ordered In0.5Ga0.5Se, 2D form by SevenNet-l3i5 (machine-learned potential) => formation energy -0.53 eV/atom
NiTiSb [F-43m], at the lattice parameters of NiMnSb by DFT-PBEsol => magnetic moment 0.00 μB/atom
CuPt-ordered In0.5Ga0.5P [R3m], biaxial ε∥ = +1.5%, (0001) plane by GFN1-xTB (tight binding) => volume 24.6 Å³/atom
In2GaAlP4 [Pmm2] by MACE-MPA-0 (machine-learned potential) => volume 23.6 Å³/atom
K2MgHfO4 [C2/m], -1% uniaxial strain along [001] by DFT-PBEsol (remark: doubtful) => hole mass (harmonic mean over directions) 1.964 m_e
ordered SrTi0.5Zr0.5O3 [P4/mmm] by DFT-r2SCAN => calculated band gap 2.26 eV
wurtzite GaAs [P6_3mc], uniaxially strained by -1.5% along [11-20] by DFT (LDA) => lowest optical phonon at the zone centre (negative if imaginary) 53.15 cm⁻¹
CdCo2O3 [I-4m2] by PET-OMat-S (machine-learned potential) (remark: not the ground state) => bulk modulus 115 GPa
2H-WSe2 [P6_3/mmc], under 1.5 GPa by PBE+D3(BJ) => change in volume -2.600 %
Pd2As [Cmc21], +0.75% biaxial strain in the (001) plane by DFT-r2SCAN => lattice constant a 3.431 Å, lattice constant b 17.01 Å, lattice constant c 6.517 Å, density 10.05 g/cm³, mean distance to the nearest neighbour 2.495 Å, shortest distance from As to its first shell of neighbours 2.470 Å [measured: Pd2As (Cmc21): a = 3.245, b = 16.844, c = 6.576 Å (on the paper's own axes); unstrained Pd2As (α): density 10.54 g/cm³ (X-ray density)]
Ga2AlAs3 [P3m1] by DFT-PBEsol => lattice constant a 4.010 Å, lattice constant c 9.815 Å, density 4.752 g/cm³, mean distance to the nearest neighbour 2.453 Å
SnV3Ge4 [P-43m] by DFT-PBEsol => volume 23.6 Å³/atom
Cr [Im-3m] by PET-OMat-S (machine-learned potential) => bulk modulus 204 GPa [measured: bulk modulus 160 GPa (298 K)]
ordered InGa0.5Al0.5O3 [P-6m2] by DFT (LDA) => hole mass (harmonic mean over directions) 1.745 m_e
hcp Au [P63/mmc], +1.6% biaxial strain in the (11-20) plane, other dimensions held by EAM (force field) (remark: without LO-TO splitting) => highest zone-center phonon 115 cm-1
MgCu2 [I4/mmm] by vdW-DF-C09 => volume 13.7 Å³/atom [measured: MgCu2 (Fd-3m): volume 14.42 Å³/atom (diffraction)]